{"compound": "V2WTaS8", "space_group": "#156", "method": "rVV10", "DOS within ~0.4 eV of EF [states/eV per atom]": 0.395, "spin polarization P close to the Fermi level [%]": -23.22, "G_VRH [GPa]": 28.53, "E_Hill [GPa]": 72.78, "single-crystal elastic constant C11 [GPa]": 184.6, "single-crystal elastic constant C12 [GPa]": 55.76}
{"compound": "1T-HfSe2", "system": "-3.6% (0001) biaxial strain", "method": "PET-OMat-S+D3(BJ) (machine-learned potential)", "energy relative to the unstrained structure [meV atom⁻¹]": 27.29, "half-trace of the in-plane stress tensor (compression negative) [GPa]": -5.142}
{"compound": "GeO", "space_group": "Pca21", "method": "r2SCAN+rVV10", "computed energy band gap [eV]": 2.18}
{"compound": "NiMoNbTa", "space_group": "#216", "method": "MACE-MPA-0 (machine-learned potential)", "lowest Γ-point phonon frequency excluding acoustic modes (imaginary reported as negative) [cm^-1]": 135.4}
{"compound": "Cu5Ta", "space_group": "#123", "method": "EAM (force field)", "single-crystal elastic constant C44 [GPa]": 81.15, "ν_VRH": 0.356, "polycrystalline P-wave velocity [km s⁻¹]": 4.044, "transverse acoustic velocity vT in polycrystalline form [km s⁻¹]": 1.911, "Debye temperature ΘD from the average sound velocity [K]": 274.4}
{"compound": "ScLuRb2S4", "space_group": "#10", "method": "DFT-r2SCAN", "remark": "without LO-TO splitting", "highest phonon wavenumber at q = 0 (without LO–TO splitting) [cm^-1]": 294}
{"compound": "NiCoGeSi3", "space_group": "#160", "system": "under uniaxial strain of -0.8% in the [0001] direction", "method": "vdW-DF-C09", "DOS within ~0.2 eV of EF [states/eV per atom]": 0.193, "energy relative to the unstrained structure [meV atom⁻¹]": 0.562, "σ_uniaxial (tensile > 0) [GPa]": -1.605}
{"compound": "TiSi3C4", "space_group": "#38", "system": "under uniaxial strain of +2.25% in the [010] direction", "method": "DFT-HSE06", "computed Eg^dir [eV]": 2.475}
{"compound": "CaSbO2Cl", "space_group": "#11", "system": "biaxially strained by +2% in the (001) plane, cell otherwise fixed", "method": "DFT-r2SCAN", "remark": "without LO-TO splitting", "highest phonon wavenumber at q = 0 (without LO–TO splitting) [cm^-1]": 644}
{"compound": "Pb4S7O", "space_group": "P1", "method": "DFT-r2SCAN", "ΔHf [eV per atom]": -0.45}
{"compound": "AlGaIn2Sb3As", "space_group": "#1", "system": "+1% (001) biaxial strain", "method": "PBEsol0", "computed Eg^dir [eV]": 1.452, "energy relative to the unstrained structure [meV atom⁻¹]": 1.547, "half-trace of the in-plane stress tensor (compression negative) [GPa]": 0.841}
{"compound": "MoTa3", "space_group": "#63", "system": "with the lattice vectors of V3Mo", "method": "DFT-HSE06", "DOS within ~0.2 eV of EF [states/eV per atom]": 0.697}
{"compound": "rock-salt GaN", "space_group": "Fm-3m", "system": "-1% uniaxial strain along [001]", "method": "PET-MAD-S 1.6 (machine-learned potential)", "lattice thermal conductivity (κxx + κyy + κzz)/3 at 300 K [W/mK]": 12.36, "phonon thermal conductivity perpendicular to the c-axis at 300 K [W/mK]": 12.20, "c-axis component of the lattice thermal conductivity tensor at 300 K [W/mK]": 12.67, "mean phonon thermal conductivity κph at 300 K, excluding phonon-isotope scattering [W/mK]": 12.43, "experiment": "GaN (P63mc): thermal conductivity = 2 W/(cm K) (single crystal, 1e+18 carriers per cm³, in the basal plane, 298 K, n-type, laser flash); unstrained GaN (P63mc): thermal conductivity = 200 W/(m K) (along c); unstrained GaN (phase not stated): thermal conductivity = 2.3 W/(cm K), or 230 W/(m K) (single crystal, freestanding bulk, low dislocation density)"}
{"compound": "Ag2SiS3", "space_group": "#9", "system": "6 GPa", "method": "DFT-PBEsol", "remark": "without LO-TO splitting", "highest phonon wavenumber at q = 0 (without LO–TO splitting) [cm^-1]": 601}
{"compound": "Zn3Hg2MgS6", "space_group": "#156", "method": "DFT-HSE06", "computed energy band gap [eV]": 1.84}
{"compound": "ordered Ga0.6Al0.4N", "space_group": "#119", "method": "DFT-PBEsol", "computed Eg^dir [eV]": 2.429, "experiment": "Ga0.6Al0.4N (alloy, wurtzite, P63mc): band gap = 4.22 eV (film, 295 K, optical transmission)"}